First-principles data

r2SCAN+rVV10 run on C5H5ClN2 [P2_1/c] finished: cell volume per atom = 9.9 Å³ per atom [experiment: volume 11.51 Å³/atom (296 K, diffraction)]
DFT-r2SCAN run on Y5ScMg6 [Cmmm] finished: average Bader volume of Y = 23.7 Å3, average Bader volume of Sc = 19.8 Å3, average Bader volume of Mg = 31.0 Å3
r2SCAN+rVV10 run on PbSiH2F8 [C2/m] finished: unsigned quadrupole coupling constant (QCC) of H = 0.125 MHz, highest NQR transition frequency for H = 0.095 MHz
r2SCAN+U run on Mn3O4F2 [P-1] finished: calculated E_gap = 0.00 eV